Calculated properties

RhCrGaO6 in P4_2nm, no. 102 by r2SCAN meta-GGA → elastic shear modulus 99.4 GPa, elastic modulus 261 GPa, Poisson's ratio (μ) 0.31, density 5.96 g/cm^3, bulk modulus (K) 229 GPa, universal elastic anisotropy index 2.6
Nb8Rh in I4/mmm by r2SCAN meta-GGA → elastic shear modulus 55.1 GPa, elastic modulus 151 GPa, Poisson's ratio (μ) 0.37, density 8.95 g/cm^3, bulk modulus (K) 192 GPa, universal elastic anisotropy index 0.36
Y6GeTe3S2 in C2/m by r²SCAN+rVV10 → elastic shear modulus 47.2 GPa, elastic modulus 117 GPa, Poisson's ratio (μ) 0.24, density 5.69 g/cm^3, bulk modulus (K) 76.0 GPa, universal elastic anisotropy index 1.1
AlAuCu4 in C2/m, no. 12 by r2SCAN meta-GGA → elastic shear modulus 41.4 GPa, elastic modulus 114 GPa, Poisson's ratio (μ) 0.38, density 10.2 g/cm^3, bulk modulus (K) 154 GPa, universal elastic anisotropy index 3.1
Al2RhRu in Fm-3m, no. 225 by r2SCAN meta-GGA → elastic shear modulus 133 GPa, elastic modulus 332 GPa, Poisson's ratio (μ) 0.25, density 8.13 g/cm^3, bulk modulus (K) 221 GPa, universal elastic anisotropy index 0.01
In2Te3 in C2/m, no. 12 by r²SCAN+rVV10 → elastic shear modulus 16.8 GPa, elastic modulus 42.3 GPa, Poisson's ratio (μ) 0.26, density 6.26 g/cm^3, bulk modulus (K) 29.2 GPa, universal elastic anisotropy index 0.70; vs measured: In2Te3 (F-43m): density = 5.78 g/cm³ (300 K)
Pd8YBaB2 in P6/mmm, no. 191 by r2SCAN meta-GGA → elastic shear modulus 52.2 GPa, elastic modulus 138 GPa, Poisson's ratio (μ) 0.32, density 9.17 g/cm^3, bulk modulus (K) 130 GPa, universal elastic anisotropy index 0.26
AlSrGe3 in I4mm, no. 107 by r2SCAN meta-GGA → elastic shear modulus 22.0 GPa, elastic modulus 59.1 GPa, Poisson's ratio (μ) 0.34, density 4.99 g/cm^3, bulk modulus (K) 62.6 GPa, universal elastic anisotropy index 3.4
Ca2LaZn4Si4 in Immm by r2SCAN meta-GGA → elastic shear modulus 50.9 GPa, elastic modulus 124 GPa, Poisson's ratio (μ) 0.22, density 4.49 g/cm^3, bulk modulus (K) 73.1 GPa, universal elastic anisotropy index 0.13
VCr2InO6 in R3, no. 146 by r²SCAN+U → elastic shear modulus 94.0 GPa, elastic modulus 246 GPa, Poisson's ratio (μ) 0.31, density 5.77 g/cm^3, bulk modulus (K) 212 GPa, universal elastic anisotropy index 0.10
Sc2SbTe in R-3m, no. 166 by r²SCAN+rVV10 → elastic shear modulus 41.6 GPa, elastic modulus 104 GPa, Poisson's ratio (μ) 0.25, density 5.59 g/cm^3, bulk modulus (K) 69.7 GPa, universal elastic anisotropy index 1.1
Mn3Si in Pm-3n, no. 223 by r2SCAN meta-GGA → elastic shear modulus 87.7 GPa, elastic modulus 193 GPa, Poisson's ratio (μ) 0.10, density 6.29 g/cm^3, bulk modulus (K) 80.9 GPa, universal elastic anisotropy index 0.16; vs measured: Mn3Si (low temperature form, Fm-3m): density = 6.71 g/cm³ (pycnometry)
Al2V4CN in P-3m1, no. 164 by r2SCAN meta-GGA → elastic shear modulus 138 GPa, elastic modulus 333 GPa, Poisson's ratio (μ) 0.21, density 5.05 g/cm^3, bulk modulus (K) 189 GPa, universal elastic anisotropy index 0.12
BaCa(BO3)F in Cm by r2SCAN meta-GGA → elastic shear modulus 24.3 GPa, elastic modulus 66.0 GPa, Poisson's ratio (μ) 0.36, density 4.13 g/cm^3, bulk modulus (K) 77.8 GPa, universal elastic anisotropy index 3.1
Zn2AuNi in I4/mmm, no. 139 by r2SCAN meta-GGA → elastic shear modulus 44.5 GPa, elastic modulus 122 GPa, Poisson's ratio (μ) 0.37, density 11.8 g/cm^3, bulk modulus (K) 154 GPa, universal elastic anisotropy index 1.3
Ni3O4 in Fd-3m by r²SCAN+U → elastic shear modulus 65.6 GPa, elastic modulus 177 GPa, Poisson's ratio (μ) 0.35, density 5.84 g/cm^3, bulk modulus (K) 197 GPa, universal elastic anisotropy index 0.52
Sc4GeC2Bi in P-6m2, no. 187 by r2SCAN meta-GGA → elastic shear modulus 63.7 GPa, elastic modulus 158 GPa, Poisson's ratio (μ) 0.24, density 5.68 g/cm^3, bulk modulus (K) 102 GPa, universal elastic anisotropy index 0.10
ScAg3Y2Te6 in C2/m, no. 12 by r²SCAN+rVV10 → elastic shear modulus 11.6 GPa, elastic modulus 32.4 GPa, Poisson's ratio (μ) 0.39, density 6.50 g/cm^3, bulk modulus (K) 50.1 GPa, universal elastic anisotropy index 6.1
orthorhombic perovskite RhTbO3 by r2SCAN meta-GGA → elastic shear modulus 78.1 GPa, elastic modulus 208 GPa, Poisson's ratio (μ) 0.33, density 8.97 g/cm^3, bulk modulus (K) 204 GPa, universal elastic anisotropy index 0.89
AlHfRu2 in P4/mmm, no. 123 by r2SCAN meta-GGA → elastic shear modulus 102 GPa, elastic modulus 263 GPa, Poisson's ratio (μ) 0.29, density 11.2 g/cm^3, bulk modulus (K) 213 GPa, universal elastic anisotropy index 0.12
AlZr2Sc in P4/mmm, no. 123 by r2SCAN meta-GGA → elastic shear modulus 47.8 GPa, elastic modulus 122 GPa, Poisson's ratio (μ) 0.27, density 5.03 g/cm^3, bulk modulus (K) 89.0 GPa, universal elastic anisotropy index 0.41
LaN in Pmmn by r2SCAN meta-GGA → elastic shear modulus 43.7 GPa, elastic modulus 117 GPa, Poisson's ratio (μ) 0.34, density 6.79 g/cm^3, bulk modulus (K) 120 GPa, universal elastic anisotropy index 3.4; vs measured: LaN (Fm-3m): density = 6.73 g/cm³; LaN (rocksalt (B1), Fm-3m): bulk modulus = 135 GPa (powder, 300 K, high-pressure XRD)
YZnPO in P4/nmm by r2SCAN meta-GGA → elastic shear modulus 39.8 GPa, elastic modulus 104 GPa, Poisson's ratio (μ) 0.30, density 5.12 g/cm^3, bulk modulus (K) 86.2 GPa, universal elastic anisotropy index 1.9
AlMnZr in Imma, no. 74 by r2SCAN meta-GGA → elastic shear modulus 84.7 GPa, elastic modulus 194 GPa, Poisson's ratio (μ) 0.14, density 5.51 g/cm^3, bulk modulus (K) 90.0 GPa, universal elastic anisotropy index 0.03